Calculated properties

SevenNet-l3i5 (machine-learned potential) run on lanthanum gold oxide LaAuO3 (space group P2_1/m) finished: average volume per atom = 16.3 Å³/atom; vs experiment: LaAuO3 (Pbcm): volume 15.02 Å³/atom (diffraction)
r2SCAN+D3(BJ) run on ordered MgZr0.5Ti0.5(110) slab (space group P4mm), 8.4 Å thick film finished: electronic density of states near the Fermi level (within about 0.2 eV) = 1.018 states/eV per atom